PET-OMat-S (machine-learned potential) run on YPt2Zn (P4/mmm) finished: shear modulus (VRH average) = 26.05 GPa, Hill Young's modulus EH = 73.04 GPa, C11 = 147.3 GPa, C12 = 100.2 GPa, C13 = 113.8 GPa, C33 = 177.7 GPa
r2SCAN meta-GGA run on ordered LiBaSb₀.₅As₀.₅ (P6̄m2, No. 187) finished: V/N = 29.7 Å^3/atom
r2SCAN meta-GGA run on ordered Mg₀.₅Zn₀.₅Te (Pmc2₁, No. 26), +1.2% (100) biaxial strain (remark: without LO-TO splitting) finished: ω_max(Γ) = 256 cm⁻¹
r2SCAN meta-GGA run on cadmium cyanamide (CdCN₂) (R3̄m, No. 166), -0.75% [112̄0] uniaxial strain finished: V/N = 13.2 Å^3/atom [observed: unstrained CdCN2 (R-3m): volume 13.10 Å³/atom (diffraction)]
r2SCAN meta-GGA run on TiCo2ZnGe2 (P-3m1) finished: density = 7.852 g/cm³, average nearest-neighbour interatomic distance = 2.434 Å, lattice parameter a = 3.940 Å, unit-cell parameter c = 5.921 Å, average Ti-site bond length (14 nearest neighbors) = 2.886 Å
r2SCAN+D3(BJ) run on ordered AuPSe₁.₅S₀.₅ (Cm, No. 8) finished: average distance between each S atom and its closest neighbour = 2.165 Å, average distance between each Se atom and its closest neighbour = 2.220 Å
DFT (PBEsol) run on ordered Mg₁.₅Zn₀.₅SiO₄ (R3̄m, No. 166) finished: average electron effective mass = 0.36 m_e
DFT (PBEsol) run on zinc germanate (Zn₂GeO₄) (Cmc2₁, No. 36) finished: formation enthalpy = -1.50 eV/atom